Simulation summary

Compound	Symmetry	Case	Method	Remark	Result	experiment
TlSbPBr	R3m	(11-20) surface, 7.9 Å film	PBEsol	-	calculated E_g 1.1 eV	-
α-PtO2	P-3m1	sheet, 2 layers	LDA	-	average electron effective mass 1.08 m_0	-
TiBr3	-	Pb substituting for Ti in a sheet, 1 in 8	PET-OMat-S+D3(BJ) (machine-learned potential)	-	energy of substitution 1.5 eV	-
rhombohedral NaH6Al3Se2O14	R-3m	neutral vacant O site (Va_O) (2-fold site), 26-atom simulation cell, with respect to the elemental phases	PBEsol	-	formation energy E_f 1.1 eV	-
trigonal NbW2MoS8	P3m1	In incorporated on the W sublattice (In_W) (site 1 of 2), 1 out of 6	vdW-DF-C09	doubtful: it includes the strain energy of another functional's geometry	energy of substitution 4.7 eV	-
orthorhombic Cd2Zn2PbGeO8	Pmm2	-	MACE-MPA-0+D3(BJ) (machine-learned potential)	-	G_Hill 40.28 GPa; VRH Young's modulus 109.7 GPa; highest Γ-point phonon frequency of the simulation cell 654.0 cm^-1; ν_H 0.361; isotropic aggregate V_P 5.135 km s⁻¹; v_t (polycrystal) 2.393 km s⁻¹	-
VSnSe4	P2/m	sheet, 1 layer	LDA	-	net magnetic moment μ 0.1 μ_B/atom	-
monoclinic Ta3Ti2C5	C2/m	neutral vacant Ta site (Va_Ta) (site 1 of 2), 30-atom simulation cell, with respect to the elemental phases	PET-OMat-S (machine-learned potential)	-	formation energy E_f 5.3 eV	-
rhombohedral Ga4AlP5	R3m	Si incorporated on the P sublattice (Si_P) (site 1 of 5), doped with 20% silicon	LDA	-	length of lattice vector a 3.817 angstrom; c 47.67 angstrom; avg. dopant–NN distance (4 neighbors) 2.409 angstrom; change in average atomic volume 1.551 %	-
B2 RbBr	-	-	PET-OMat-S+D3(BJ) (machine-learned potential)	-	volume 35 Å³/atom	RbBr (Fm-3m): volume = 40.65 Å³/atom (diffraction)
hexagonal TiAl	P-6m2	(11-20)-oriented surface, 8.5 Å thick	PBE	-	mean density of states in a window of roughly ±0.2 eV centred on E_F 0.885 states/eV per atom	-
V2TaNbO8	C222	-	r²SCAN	-	largest atomic spin magnetic moment 1.815 Bohr magnetons	-
rhombohedral FeCo4ZnO8	R3m	-	PBEsol	-	mass density 6.231 g/cm^3; avg. NN distance r_NN 1.906 angstrom; length of lattice vector a 5.680 angstrom; c 13.88 angstrom; average bond length from Fe to its 4 closest atoms 1.906 angstrom; average bond length from Co to its 4 closest atoms 1.904 angstrom	-
CaGa2As2	R-3m	(11-20) surface, 6.1 Å film	r²SCAN	doubtful: it includes the strain energy of another functional's geometry	surface formation energy 0.9 J/m²	-
InAlP2	-	(11-20) film, about 8 Å thick ({110} on the underlying cubic axes)	HSE03	-	ionization energy 5.9 eV	-
trigonal ScGe2SbTe5	P3m1	neutral vacant Te site (Va_Te) (next to 3 Sb), 36-atom simulation cell, with respect to the elemental phases	LDA	doubtful: it includes the strain energy of another functional's geometry	formation energy E_f 1.9 eV	-
monoclinic Zn2Ge2AsP3	C2	-	PBE	doubtful	total (electronic + ionic) dielectric constant 15	-
monoclinic Al4GeO8	C2/m	(001)-oriented surface, 22.9 Å thick	r²SCAN	-	calculated E_g 2.5 eV	-
monoclinic BeCd4Se2Te3	Cm	(010)-oriented surface, 6.5 Å thick	HSE06@PBE	-	calculated E_g 2.3 eV	-
RbBiO2	C2/c	(001) surface, 5.0 Å film	r²SCAN+D3(BJ)	-	surface formation energy 0.4 J/m²	-
cubic WO3	Im-3	Ta incorporated on the W sublattice (Ta_W), 1 out of 8	PET-MAD-S 1.6 (machine-learned potential)	-	energy of substitution -0.9 eV	-
trigonal CdZnO2	P3m1	-	PBE	-	length of lattice vector a 3.414 angstrom; c 17.17 angstrom	-
monoclinic Na2LiN3C3O3	Cm	-	PBE	-	hole effective mass (harmonic mean over directions) 2.561 m_0; highest Γ-point phonon frequency of the simulation cell 2245 cm^-1	-
β-tin-type InSb	I-4m2	(100)-oriented surface, 14.5 Å thick	LDA	-	surface formation energy 0.6 J/m²	-